| Formula | Space group | System | Theory | Remark | Result | experimental value |
|---|---|---|---|---|---|---|
| CaBi2S4 | R-3m | - | r2SCAN+D3(BJ) | - | incompressibility 39 GPa | - |
| Cu2CdPbSeS3 | P1 | - | r²SCAN | - | enthalpy of formation -0.43 eV per atom | - |
| TiNiCo2 | P4/mmm | - | LDA | - | magnetic moment 0.30 Bohr magnetons per atom | - |
| Zr2SOH2Br2 | Pm | - | r2SCAN+D3(BJ) | - | average electron effective mass 1.80 m0 | - |
| ZnHg4S4Se | P1 | - | PET-OMat-S (machine-learned potential) | - | incompressibility 50 GPa | - |
| PuSe2 | P4/nmm | - | MS-B86bl | doubtful: it includes the strain energy of another functional's geometry | enthalpy of formation -1.30 eV per atom | - |
| RaAs2O6 | P-31m | - | r²SCAN | - | elastic stiffness c33 169.3 GPa; elastic stiffness c44 41.45 GPa; Poisson's ratio (Voigt–Reuss–Hill average) 0.290; longitudinal sound speed in the polycrystalline material 5.609 km/s; vt (polycrystal) 3.049 km/s; Debye temperature from elastic constants 419.4 K | - |
| LiY2Cu2 | P4/mbm | at 2 GPa | r²SCAN | - | volume 20.6 Å^3/atom | - |
| C52H46O4 | P-1 | 2 GPa | rVV10 | - | lattice parameter a 8.375 Å; cell length b 8.896 Å; c 11.41 Å; D_calc 1.453 g/cm^3; average nearest-neighbor distance ⟨dNN⟩ 1.135 Å; minimum first-shell coordination distance d_min of H 0.998 Å | C52H46O4 (P-1): a = 8.924, b = 9.155, c = 11.963 Å (single crystal, 100 K, single-crystal X-ray diffraction, on the paper's own axes) |
| Ru2CoSi | F-43m | - | optB88-vdW | - | magnetic moment 0.58 Bohr magnetons per atom | - |
| HfNbS3Te | P3m1 | +1.5% strain along [1-100], no Poisson relaxation | HSE | - | computed band-gap energy 0.00 eV | - |
| Ti4P5 | I4/m | - | GGA-PBEsol | - | enthalpy of formation -0.98 eV per atom | - |